Computed values

- vacancy-ordered double perovskite cesium chloroplatinate (space group Fm-3m), uniaxially strained by +0.5% along [111]: SCAN volume 30.0 Å³/atom [expt.: unstrained Cs2PtCl6 (Fm-3m): volume = 29.35 Å³/atom (diffraction)]
- K2MgNiF6 (space group P4/mmm): PBE+U volume 13.3 Å³/atom
- GdBSiO5 (space group P3_121): PBE+U volume 11.0 Å³/atom
- Hf2N2O (space group Cmc2_1): PBEsol volume 19.9 Å³/atom
- HfNiGeSi (space group Pmn21), +1.2% biaxial strain in the (010) plane: PBEsol volume 14.8 Å³/atom
- NiPd2IrGe2 (space group P-4m2), uniaxially strained by -1.2% along [100]: PBEsol volume 14.3 Å³/atom
- cinnabar-type cadmium telluride, (10-10) biaxial strain, ε = +1.5%: CHGNet 0.3.0 (machine-learned potential) volume 32.7 Å³/atom [expt.: unstrained CdTe (F-43m): volume = 34.01 Å³/atom (diffraction)]
- ordered Ge1.5Si1.5N4 (space group C2), uniaxially strained by +1.6% along [001]: PBEsol volume 10.5 Å³/atom
- ordered Ge0.5Si0.5O2 (space group Cmmm): TPSS volume 8.8 Å³/atom
- Fe14PrEr3Si6 (space group P6/mmm): PBE volume 14.3 Å³/atom
- InGaN2 (space group P3m1), -1% biaxial strain in the (10-10) plane: GFN1-xTB (tight binding) volume 14.8 Å³/atom
- Al2CuCo2 (space group P3m1): PBE volume 13.3 Å³/atom
- CO2 (space group P6222): PET-MAD-S 1.6 (machine-learned potential) volume 8.0 Å³/atom [expt.: CO2 (Pa-3): volume = 14.82 Å³/atom (150 K, diffraction)]
- B31 rhodium germanide, uniaxially strained by +2.4% along [100]: r2SCAN volume 15.2 Å³/atom [expt.: unstrained RhGe (Pnma): volume = 15.01 Å³/atom (diffraction)]
- orthorhombic zinc germanium nitride (space group Pna2_1), (010) biaxial strain, ε = +2.4%: SevenNet-0 (machine-learned potential) volume 12.1 Å³/atom [expt.: unstrained ZnGeN2 (Pna21): volume = 11.40 Å³/atom (diffraction)]
- wurtzite InN (space group P63mc): PET-OMAD-S+D3(BJ) (machine-learned potential) volume 15.2 Å³/atom [expt.: volume = 15.39 Å³/atom (diffraction)]